{"formula": "Mn", "sg": "Fmmm", "case": "at 5 GPa", "expt.": "Mn (I-43m) at ambient pressure: volume = 12.20 Å³/atom (diffraction)", "xc": "DFT (PBE)", "V/N [Å³ per atom]": 11}
{"formula": "cubic LuH2", "sg": "Fm-3m", "case": "in the LaH2 lattice", "xc": "DFT-LDA", "density of states within about 0.2 eV of the Fermi energy [states/eV per atom]": 0.255, "mean Fermi speed [10⁵ m/s]": 6.058, "VRH shear modulus G [GPa]": 27.86, "polycrystalline Young's modulus (Hill) [GPa]": 50.50, "C11 [GPa]": 53.12, "C12 [GPa]": -5.30}